Simulation summary

Pb2SnTiO6 (lead tin titanium oxide) in P4/mmm was studied in PBE+rVV10L (remark: doubtful: it includes the strain energy of another functional's geometry), where its enthalpy of formation equals -1.94 eV atom⁻¹. LuBiAl2O6 (lutetium bismuth aluminum oxide) in Fm-3m (at 6 GPa) was studied in PBE+D3(BJ), where its V/N equals 9.9 Å^3/atom. Within MACE-MPA-0 (machine-learned potential), B1 RbCl (at 1.5 GPa) is found to have a V/N of 34.3 Å^3/atom. When RbCl (Fm-3m) at ambient pressure is measured, the volume is 35.60 Å³/atom (diffraction). AuSbSSe in Amm2 was studied in PBEsol, where its unit cell dimension a equals 3.813 Å, its b equals 3.782 Å, its c-axis lattice parameter equals 11.78 Å, its ρ equals 8.402 g/cm³, its average nearest-neighbor distance equals 2.639 Å and its shortest center-to-vertex distance in the Au coordination polyhedron equals 2.504 Å. the Pd-Cu compound Pd3Cu in Cmmm was studied in WC (remark: doubtful), where its average Fermi velocity equals 3.314 10⁵ m/s. K2PtSeS in Pmmm (-2.4% biaxial strain in the (001) plane) was studied in PBE, where its computed E_gap equals 0.86 eV. Within PET-OMat-S (machine-learned potential), Bi in P4/nmm (at 1.5 GPa) is found to have a V/N of 34.0 Å^3/atom. In the lab, Bi (R-3m) at ambient pressure shows a volume of 34.99 Å³/atom (4 K, diffraction). Within r2SCAN, Cr5B3 in I4/mcm (-3.6% uniaxial strain along [001]) is found to have a computed E_gap of 0.00 eV. When unstrained Cr5B3 (I4/mcm) is measured, the band gap is 0 eV (metallic, no gap). CdMgZn2Se4 (cadmium magnesium zinc selenide) in P-42m was studied in PBE (remark: without LO-TO splitting), where its maximum zone-center phonon frequency (no LO-TO splitting) equals 284 1/cm. YScAl2N4 (yttrium scandium aluminum nitride) in C2/m was studied in PET-OMAD-S (machine-learned potential), where its V/N equals 10.5 Å^3/atom. MnP-type FeAs (at 10 GPa) was studied in PBE (remark: doubtful), where its N(E) within ~0.2 eV of E_F equals 0.277 states/eV per atom. Within PBE+D3(BJ), Sb2Te3 in R-3m (+2% biaxial strain in the (0001) plane, other dimensions held) (remark: without LO-TO splitting) is found to have a maximum zone-center phonon frequency (no LO-TO splitting) of 160 1/cm. As measured, unstrained Sb2Te3 (rhombohedral, R-3m) has a highest zone-centre phonon of 165 cm⁻¹ (Raman spectroscopy). Hf3TiO8 (hafnium titanium oxide) in I-42m was studied in PBE, where its unit cell dimension a equals 5.034 Å, its c-axis lattice parameter equals 10.47 Å, its ρ equals 8.907 g/cm³ and its average nearest-neighbor distance equals 1.981 Å. Within PBEsol, TaNb3As2Bi2 in Cm (-4.5% biaxial strain in the (010) plane) is found to have a V/N of 18.8 Å^3/atom. Rb2Li2TeSe3 in P3m1 (at 0.5 GPa) was studied in HSE06@PBE, where its computed minimum vertical band gap equals 1.446 eV. the Mn-Fe-Pt compound MnFePt in Fmm2 (-1.5% uniaxial strain along [001]) was studied in PBE, where its N(E) within ~0.4 eV of E_F equals 1.134 states/eV per atom and its E_strain equals 1.371 meV per atom. SiGe in P-3m1 was studied in PBEsol, where its VRH shear modulus G equals 52.16 GPa, its Hill-averaged Young's modulus equals 129.0 GPa, its elastic constant C11 equals 158.6 GPa, its elastic constant C12 equals 52.25 GPa, its elastic constant C13 equals 32.06 GPa and its elastic constant C33 equals 185.5 GPa. Cu2GaAlO4 (copper gallium aluminum oxide) in Pnnm (-1.5% biaxial strain in the (001) plane) was studied in PBEsol, where its V/N equals 10.2 Å^3/atom. Within LDA, Hf4Si3Ge in Cmmm (on the lattice of Ti4Si3Ge) is found to have a N(E) within ~0.2 eV of E_F of 0.321 states/eV per atom. Within PET-OMAD-S (machine-learned potential), Ta2WPtSi4 (tantalum tungsten platinum silicide) in Pm is found to have a V/N of 14.8 Å^3/atom. Within PBE, Sr2VPtO6 (strontium vanadium platinum oxide) in P4/mmm is found to have a V/N of 12.5 Å^3/atom. KNaMgF4 (potassium sodium magnesium fluoride) in I4mm was studied in SevenNet-l3i5 (machine-learned potential), where its lowest optical-branch frequency at the BZ center (negative for an imaginary mode) equals -65.67 1/cm. Ru3Co in Imm2 was studied in PBE+rVV10L, where its N(E) within ~0.2 eV of E_F equals 1.065 states/eV per atom, its average Fermi velocity equals 3.875 10⁵ m/s, its spin polarization near E_F equals 3.63 % and its maximum site-projected spin moment equals 0.656 μB. Within PET-OMat-S (machine-learned potential), TlAl2CAs in P4mm (+2% biaxial strain in the (001) plane) is found to have a V/N of 21.5 Å^3/atom. InAu2Sb (indium gold antimonide) in P-6m2 (on the lattice of InCu2Sb) was studied in r2SCAN, where its N(E) within ~0.2 eV of E_F equals 0.253 states/eV per atom and its average Fermi velocity equals 10.24 10⁵ m/s. zinc-blende BP (+3% uniaxial strain along [111], other dimensions held) was studied in GFN1-xTB (tight binding), where its lowest optical-branch frequency at the BZ center (negative for an imaginary mode) equals 736.9 1/cm. the Mg-Ag compound MgAg2 in Fd-3m was studied in vdW-DF, where its N(E) within ~0.2 eV of E_F equals 0.376 states/eV per atom, its VRH shear modulus G equals 21.32 GPa, its Hill-averaged Young's modulus equals 57.29 GPa, its elastic constant C11 equals 78.32 GPa, its elastic constant C12 equals 52.43 GPa and its elastic constant C44 equals 29.78 GPa. Within PBE, w-AlN (-0.75% biaxial strain in the (0001) plane) is found to have a V/N of 10.5 Å^3/atom. Measurements on unstrained AlN (P63mc) find a volume of 10.43 Å³/atom (diffraction). the Co-Pt-Cu compound CoPt2Cu in P2/m was studied in revPBE, where its net magnetization equals 0.56 Bohr magnetons per atom. Within r2SCAN, In3AlO6 (indium aluminum oxide) in R3 (+1% biaxial strain in the (11-20) plane) is found to have a V/N of 11.7 Å^3/atom. Ba2PbHf3O9 (barium lead hafnium oxide) in P4/mmm (-1.5% biaxial strain in the (110) plane) was studied in PBE (remark: doubtful), where its electron effective mass m* equals 0.56 m0. InGa2Al3P6 in Pm (+1.5% biaxial strain in the (010) plane) was studied in PBEsol, where its V/N equals 21.5 Å^3/atom.